Computed values

- LiMgAs (lithium magnesium arsenide) in F-43m: GGA-PBEsol cell volume per atom 19.5 Å³ per atom
- cubic SrF2 in Fm-3m, -1.2% biaxial strain in the (001) plane: PBE+D3(BJ) cell volume per atom 16.1 Å³ per atom [experiment: unstrained SrF2 (Fm-3m): volume 15.54 Å³/atom (diffraction)]
- 2H-SnS2, (0001) in-plane biaxial strain of -0.75%: r2SCAN+rVV10 cell volume per atom 22.8 Å³ per atom
- B32 LiGa: PET-OMAD-S (machine-learned potential) cell volume per atom 14.6 Å³ per atom [experiment: volume 14.54 Å³/atom (diffraction)]
- ordered Ga0.5Al0.5N in R-3m: GGA-PBE cell volume per atom 9.2 Å³ per atom
- sphalerite ZnTe, +2% strain applied along the [111] axis: GGA-PBEsol cell volume per atom 28.2 Å³ per atom [experiment: unstrained ZnTe (F-43m): volume 28.22 Å³/atom (diffraction)]
- 2H-SiC in P6_3mc, at 5 GPa: GGA-PBEsol cell volume per atom 10.1 Å³ per atom [experiment: SiC (P63mc) at ambient pressure: volume 10.34 Å³/atom (diffraction)]
- LuCuS2 (lutetium copper sulfide) in P3m1: DFT-LDA cell volume per atom 18.1 Å³ per atom [experiment: LuCuS2 (Pnma): volume 20.06 Å³/atom (diffraction)]